Computed values

Formula  Space group  System  lab value  Functional  Remark  Result
Li3CaCuS3  R3m  -  -  HSE06  -  theoretical energy band gap 3.20 eV
Ti7Mn8Sn5  No. 119  -  -  r2SCAN  -  maximum local magnetic moment 3.54 Bohr magnetons; saturation magnetic polarisation Js 0.55 T; absolute spin polarisation at the Fermi level 25 %
SrZr2O5  No. 65  -  -  r2SCAN  -  enthalpy of formation -3.54 eV per atom
(331) LiHfNiAl surface  No. 216  no spin  -  r2SCAN  may be polar  surface energy γ 1.93 J m-2
B13As3  P1  -  -  r²SCAN+rVV10  -  enthalpy of formation -0.11 eV per atom
alpha-NiS  P63/mmc  -  ordered moment = 1.45 μB (powder, for Ni, 4.2 K, neutron diffraction)  r²SCAN+rVV10  -  maximum local magnetic moment 1.19 Bohr magnetons; saturation magnetic polarisation Js 0.00 T; lowest energy among non-FM spin configurations, referenced to FM -255.2 meV per magnetic atom
BiNbSbSe6  No. 1  -  -  r²SCAN+rVV10  -  maximum local magnetic moment 0.26 Bohr magnetons; saturation magnetic polarisation Js 0.00 T; absolute spin polarisation at the Fermi level 0.00 %; lowest energy among non-FM spin configurations, referenced to FM -9 meV per magnetic atom
VWSi2  No. 129  -  -  r2SCAN  -  magnetization M 0.00 μ_B/atom
Si2S5  No. 15  -  -  r²SCAN+rVV10  -  enthalpy of formation -0.59 eV per atom
(10-10) TiHg2 surface  No. 191  -  -  r²SCAN+D4  -  surface energy γ 0.88 J m-2
MgHfPt2Sb2  No. 31  -  -  r²SCAN+rVV10  -  ρ 11.57 g cm⁻³; cohesion energy 5.02 eV per atom; electronic density of states at the Fermi level N(EF) 0.443 per eV per atom
Li4CaSeI4  No. 156  -  -  r2SCAN  -  magnetization M 0.00 μ_B/atom